Calculations on HfVTi<sub>2</sub>O<sub>8</sub> (Cmmm) (-0.8% uniaxial strain along [100]) with SevenNet-0 (machine-learned potential) yield an atomic volume of 11 Å^3/atom.
With LDA, we obtain for ZrCo<sub>6</sub>Ge<sub>6</sub> (P6/mmm) (+0.8% biaxial strain in the (11-20) plane) a density of states within about 0.4 eV of the Fermi energy of 0.737 states/eV per atom, an E<sub>strain</sub> of 2.193 meV atom⁻¹ and an average in-plane normal stress (+ tensile, − compressive) of 3.463 GPa.
With PBE, we obtain for spinel CoNi<sub>2</sub>S<sub>4</sub> (-2% biaxial strain in the (100) plane) a density of states within about 0.4 eV of the Fermi energy of 0.540 states/eV per atom, an E<sub>strain</sub> of 7.520 meV atom⁻¹ and an average in-plane normal stress (+ tensile, − compressive) of -4.026 GPa.
With MACE-MPA-0 (machine-learned potential), we obtain for MgCdCuO<sub>3</sub> (P3m1) an elastic modulus C<sub>44</sub> of 16.92 GPa.
Calculations on CrB-type YGe with PBEsol (remark: doubtful) yield an average electron speed at the Fermi level of 4.656 10⁵ m/s.
Measurements on SiC (R3m) find a = 3.079, c = 98.11 Å (α-SiC XIV, rhombohedral, hexagonal axes). Measurements on SiC (4-layer polytype, P63mc) find a density of 3.21 g/cm³ (ceramic, sintered, mixed 4H/6H, powder with 0.6 wt% O). With PBE, we obtain for 39R-silicon carbide (R3m) a unit-cell edge length a of 3.095 angstrom, a length of lattice vector c of 98.69 angstrom, a volumetric mass density of 3.172 g/cc, a mean NN distance of 1.895 angstrom and a minimum nearest-neighbour distance for Si of 1.894 angstrom.
Calculations on Pb<sub>13</sub>Si<sub>3</sub> (P3m1) with PBEsol yield a volumetric mass density of 7.959 g/cc, a mean NN distance of 2.846 angstrom, a unit-cell edge length a of 4.639 angstrom, a length of lattice vector c of 31.09 angstrom and a ⟨d⟩ from the Pb site to its 4 NNs of 2.927 angstrom.
Calculations on ZrWAg<sub>2</sub>S<sub>4</sub> (P3m1) with PBE+D3(BJ) yield a softest optical mode frequency at q = 0 (negative if unstable) of -30.23 1/cm.
Calculations on a 2D slab of gallium selenide with AM05 yield a softest optical mode frequency at q = 0 (negative if unstable) of 51.81 1/cm.
Calculations on AuCu3-type LuPd<sub>3</sub> with LDA yield an average electron speed at the Fermi level of 3.949 10⁵ m/s.
Calculations on Be<sub>3</sub>ZnO<sub>4</sub> (I-42m) (+1.5% biaxial strain in the (001) plane) with PBEsol yield a static k value of 8.
Calculations on NiBi<sub>2</sub> (C2/m) (-1.6% biaxial strain in the (001) plane) with SevenNet-0 (machine-learned potential) yield an atomic volume of 24 Å^3/atom.
Calculations on chromium monocarbide (I4/mmm) (on the lattice of CrN) with LDA yield a calculated energy band gap of 0.0 eV.
Experiment gives MgTa2O6 (P42/mnm) an optical gap of 4.28 eV (at an unstated temperature, from the absorption edge in transmission, on a single crystal). Calculations on trirutile-type magnesium tantalate (+2.4% uniaxial strain along [001]) with HSE06@PBE yield a calculated minimum direct band gap of 4.829 eV.
When unstrained Ca2TiSiO6 (Fm-3m) is measured, the volume is 10.17 Å³/atom (diffraction). Calculations on double perovskite Ca<sub>2</sub>TiSiO<sub>6</sub> (-1.2% uniaxial strain along [001]) with PBE yield an atomic volume of 10 Å^3/atom.
With MACE-MPA-0 (machine-learned potential), we obtain for BaGeSi3O9 (P-6c2) a G<sub>Hill</sub> of 63.42 GPa, a Young's modulus E in the Hill approximation of 161.8 GPa, an elastic modulus C<sub>11</sub> of 197.3 GPa, an elastic modulus C<sub>12</sub> of 69.54 GPa, an elastic modulus C<sub>13</sub> of 79.68 GPa and an elastic modulus C<sub>33</sub> of 233.3 GPa.
With PBEsol, we obtain for hafnium titanate (C2) (+2% biaxial strain in the (001) plane) an atomic volume of 13 Å^3/atom.
With PBE0@PBE, we obtain for BeZn3Te4 (Cm) a calculated minimum direct band gap of 3.141 eV.
Calculations on ZrTi5N6 (C2/m) (-1.2% uniaxial strain along [010]) with PBEsol yield an atomic volume of 10 Å^3/atom.
Calculations on InGaSe<sub>2</sub> (R3m) with r²SCAN+D3(BJ)-ATM yield a calculated energy band gap of 0.9 eV.
With r²SCAN, we obtain for perovskite-type YRh<sub>3</sub>B (+4.5% biaxial strain in the (110) plane) a volumetric mass density of 8.806 g/cc, a mean NN distance of 2.270 angstrom, a shortest B–X distance (X in the first shell) of 2.103 angstrom, a largest B–ligand distance in the first coordination shell of 2.183 angstrom and an ε<sub>⊥</sub> (normal to the (110) plane) of -3.330 %.
Experimentally, unstrained WS2 (P63/mmc) has a highest zone-centre phonon of 438.3 cm⁻¹ (powder, 300 K, infrared reflectance). With GFN1-xTB (tight binding), we obtain for tungsten disulfide (P6<sub>3</sub>/mmc) (+4.5% uniaxial strain along [1-100]) (remark: without LO-TO splitting) an ω<sub>max</sub>(Γ) of 439 1/cm.
With PBEsol, we obtain for ZnInGaTe<sub>4</sub> (C2) (remark: doubtful: it relaxed to a cell whose proportions differ from the given one's by over 8%) a Debye temperature from elastic constants of 189.0 K.
Experiment gives unstrained RbF (Fm-3m) a volume of 22.43 Å³/atom (diffraction). With PET-MAD-S 1.6 (machine-learned potential), we obtain for B1 rubidium fluoride (-2% biaxial strain in the (110) plane) an atomic volume of 22 Å^3/atom.
With r²SCAN, we obtain for CdAg (Pm-3m) an elastic modulus C<sub>44</sub> of 52.32 GPa and a ν (Hill average) of 0.391.
With SCAN, we obtain for Cu2AgSn (Fm-3m) a density of states within about 0.2 eV of the Fermi energy of 0.209 states/eV per atom and an average electron speed at the Fermi level of 12.83 10⁵ m/s.
When ZnF2 (P42/mnm) is measured, the volume is 11.55 Å³/atom (diffraction). Calculations on zinc fluoride (Fm-3m) with PBE yield an atomic volume of 11 Å^3/atom.
With PBEsol, we obtain for tetragonal perovskite lead titanate (-1.2% biaxial strain in the (001) plane) an ε<sub>⊥</sub> (normal to the (001) plane) of 4.208 %.
With optB86b-vdW, we obtain for FeNiSi<sub>4</sub> (R-3m) (remark: doubtful: it includes the strain energy of another functional's geometry) a ΔH<sub>f</sub> of -0.4 eV/atom.
In experiments on Al (Fm-3m), the volume is 16.60 Å³/atom (diffraction). With PET-OMat-S (machine-learned potential), we obtain for hcp aluminum an atomic volume of 17 Å^3/atom.
With PBE, we obtain for Ta<sub>3</sub>VSe<sub>8</sub> (P3m1) a density of states within about 0.4 eV of the Fermi energy of 0.602 states/eV per atom, a near-E<sub>F</sub> spin polarization of -7.46 % and a maximum site-projected spin moment of 1.216 μB.
Calculations on WCo<sub>2</sub>Al (Fm-3m) (spins alternating (111) planes) with PBEsol yield an atomic volume of 12 Å^3/atom.